Formula, Symmetry, Case, Functional, Calculated smallest direct gap [eV], experimental value
Pb2SSe(11-20) surface, No. 166, t_film = 8.6 Å, GGA-PBEsol, 1.301, "bulk PbS0.5Se0.5 (alloy, Fm-3m): band gap = 0.33 eV (300 K)"